Calculated properties

KAgSnF6 [P312] by BLYP => calculated minimum direct band gap 2.084 eV
Cs₂I₃K [P3̄m1] by GW (G0W0 from HSE06) => calculated minimum direct band gap 6.340 eV
beta-Ga₂O₃, -1.5% biaxial strain in the (010) plane by mBEEF => calculated minimum direct band gap 3.095 eV; vs expt.: unstrained Ga2O3 (β, monoclinic, C2/m): smallest direct gap = 4.76 eV
AlAs₃GaIn₂N [Cm] by B3PW91 => calculated minimum direct band gap 0.952 eV
HP-Bi₂O₃, +1.6% biaxial strain in the (0001) plane by GW (G0W0 from r2SCAN) => calculated minimum direct band gap 2.484 eV; vs expt.: unstrained Bi2O3 (β, tetragonal, P-421c): band gap = 2.58 eV
Cu₂MgSe₃SiTe [Cm] by hybrid DFT (HSE06) => calculated minimum direct band gap 1.809 eV
IInO₆Sr [P312], on the lattice of RaInO6I by hybrid DFT (HSE06) => calculated minimum direct band gap 3.878 eV
HLaS₂ [P2₁/m], -3% uniaxial strain along [100], other dimensions held by DFT (PBEsol) => calculated minimum direct band gap 2.162 eV
Ge₃SeTe₂ [P3m1] by PBEsol+SOC => calculated minimum direct band gap 0.599 eV
scheelite-type ScVO4 [I41/a], +1.5% biaxial strain in the (001) plane, other dimensions held by hybrid DFT (HSE06) => calculated minimum direct band gap 4.085 eV, E_strain 6.332 meV per atom, mean in-plane stress σ∥ (positive = tensile) 6.256 GPa; vs expt.: unstrained ScVO4 (I41/amd): optical gap = 3.49 eV (77 K, lowest band of the luminescence excitation spectrum)
chalcostibite CuS₂Sb, -2.4% biaxial strain in the (001) plane, other dimensions held by DD-r2SCANH => calculated minimum direct band gap 1.758 eV; vs expt.: unstrained CuS2Sb (Pnma): smallest direct gap = 1.6 eV (300 K, optical absorption)
SrZnO2 [R-3m], +1% biaxial strain in the (10-10) plane by DFT (PBEsol) => calculated minimum direct band gap 2.967 eV; vs expt.: SrZnO2 (Pnma): band gap = 3.95 eV (nanostructure, optical absorption edge)
CaI₄Tl₂ [C2/m], -2.4% uniaxial strain along [010] by rMGGAC => calculated minimum direct band gap 3.382 eV
AlCl₆Cs₂Li [Fm3̄m], at 1 GPa by DFT (PBEsol) => calculated minimum direct band gap 4.005 eV
half-Heusler GeIrNb, +3% uniaxial strain along [111], other dimensions held by DFT (PBEsol) => calculated minimum direct band gap 1.012 eV
CdK₂O₄Sn [I4̄] by DD-r2SCANH => calculated minimum direct band gap 4.623 eV